First-principles data

PBEsol run on HfTaNbWC4 (space group Cm) finished: DOS near EF (about ±0.2 eV) = 0.307 states/eV per atom
PET-OMAD-S (machine-learned potential) run on Hf2RePt (space group P4/mmm) finished: lowest zone-center optical phonon frequency (negative if imaginary) = 94.92 cm^-1
r²SCAN+rVV10 run on Na2Cu2CrTe4 (space group C2/m) finished: DOS near EF (about ±0.2 eV) = 0.280 states/eV per atom, spin polarization near EF = 6.50 %, largest single-site spin moment (m_max) = 3.309 Bohr magnetons
rev-vdW-DF2 run on CdI2-type HfSe2, +4.5% uniaxial strain along [1-100] finished: computed minimum direct band gap = 1.060 eV; vs observed: unstrained HfSe2 (1T, P-3m1): smallest direct gap = 2.02 eV (reflectivity)
PBEsol run on Fe2Pd3 (space group Cmcm), spins 90° spiral finished: mean distance to the closest neighbouring atom = 2.628 Å
LDA run on IrCoNi2Al4 (space group Fmmm) (remark: doubtful: it includes the strain energy of another functional's geometry) finished: heat of formation = -0.75 eV per atom
PBEsol+DMFT run on TaCo2Ga (space group P4/mmm) finished: maximum dynamically screened moment of a d shell in the paramagnetic state = 0.399 Bohr magnetons, largest instantaneous d-shell magnetic moment = 1.466 Bohr magnetons, quasi-particle mass in units of the bare band mass = 1.610
GFN1-xTB (tight binding) run on Pt3ZrTeSe7 (space group P3m1) (remark: doubtful: it relaxed to a cell whose proportions differ from the given one's by over 8%) finished: average volume per atom = 20.2 Å3/atom
r2SCAN run on PtIrGeSi (space group Pm), +0.75% biaxial strain in the (010) plane finished: unit-cell parameter a = 5.576 Å, length of lattice vector b = 3.579 Å, lattice constant c = 6.180 Å, volumetric mass density = 13.14 g/cm3, mean distance to the closest neighbouring atom = 2.440 Å, shortest bond length from Pt to its first coordination sphere = 2.431 Å
PBEsol run on Ca2NbIrO6 (space group Fm-3m) finished: lowest zone-center optical phonon frequency (negative if imaginary) = -218.1 cm^-1, one-third of the trace of the high-frequency dielectric tensor = 7.841, mean long-wavelength refractive index = 2.800, refractive index difference ne − no = 0.000
PBEsol run on Tl2Se (space group P-3m1) finished: average volume per atom = 30.9 Å3/atom
TPSS run on SrLaGaO4 (space group I4mm) finished: me* = 0.65 m₀
r²SCANh run on pyrite-type GeN2 (space group Pa-3), -3% uniaxial strain along [111] finished: absorption edge at α = 10 μm⁻¹ = 5.035 eV, reflectivity R(λ = 589 nm) = 17.90 %, refractive index at 589 nm = 2.466, optical extinction coefficient at a wavelength of 589 nm = 0.000, refractive index at 193 nm = 3.150, optical extinction coefficient at a wavelength of 193 nm = 0.470
LDA run on RbKCdO2 (space group I4mm) (remark: doubtful: it includes the strain energy of another functional's geometry) finished: heat of formation = -1.27 eV per atom
LDA run on Bi4S3Te3 (space group Cm), -3% biaxial strain in the (0001) plane finished: me* = 0.19 m₀
vdW-DF2 run on PtPdAgGa (space group P4mm) finished: heat of formation = -0.30 eV per atom
rev-vdW-DF2 run on Ti4SnS10 (space group C2/m) finished: heat of formation = -1.25 eV per atom
PET-OMat-S (machine-learned potential) run on Ga3InAlN5 (space group R3m) finished: second-order elastic constant C44 = 107.1 GPa, Poisson's ratio (Voigt–Reuss–Hill average) = 0.251, vL (polycrystal) = 7.228 km/s, polycrystalline shear wave velocity = 4.165 km/s, θD from elastic constants = 636.2 K
PET-OMat-S (machine-learned potential) run on Nb2MnIr2NiAl2 (space group P-4m2) finished: average volume per atom = 14.5 Å3/atom
r²SCAN+D4 run on SbS2 (space group Pa-3) (remark: doubtful: it includes the strain energy of another functional's geometry) finished: relative total energy (C2/m phase taken as zero) = 259.0 meV/atom
SevenNet-l3i5 (machine-learned potential) run on Ag2HfTeO6 (space group R3) finished: lowest zone-center optical phonon frequency (negative if imaginary) = 59.72 cm^-1
LDA run on MgCd2Zn2O5 (space group I-4m2) finished: heat of formation = -1.71 eV per atom
r²SCAN+D3(BJ) run on TeO3 (space group P-421c), at 2 GPa finished: me* = 0.35 m₀
PBEsol run on AgC5N6H3 (space group P21/c), -1.2% uniaxial strain along [001] finished: strain energy Es = 0.248 meV/atom, tension-positive uniaxial stress = -0.654 GPa